With r2SCAN, we obtain for Au3Dy2Si3 (Amm2, No. 38) an energy of formation of -0.7 eV per atom.
With r2SCAN, we obtain for TaCrBa2O6 (R3m, No. 160) a volume of 14 Å³ per atom.
With LDA, we obtain for KNbF6 (P-31c) (compare: structure) a volume in LDA of 20.08 Å³ per atom and a formation energy in LDA of -3.325 eV per atom. When KNbF6 (P-4c2) is measured, the volume is 16.85 Å³/atom (diffraction).
Calculations on Ti3Fe5O12 (P1, No. 1) (transition: Curie) with r²SCAN+U fit to orders, Monte Carlo yield a Curie temperature by the fit to orders of 270 K.
With r2SCAN, we obtain for Mo2CsCl7 (P21/m, No. 11) a largest atomic moment of 1.97 μB and a magnetisation of 0.24 T.
With r2SCAN, we obtain for SrSiF6 (R-3, No. 148) a volume of 12 Å³ per atom.
Calculations on LiBH4 (P42/nmc, No. 137) with r2SCAN yield an electronic permittivity by r2SCAN of 2.69.
With HSE06, we obtain for Li3SbS4 (I-43m, No. 217) a volume of 20 Å³ per atom.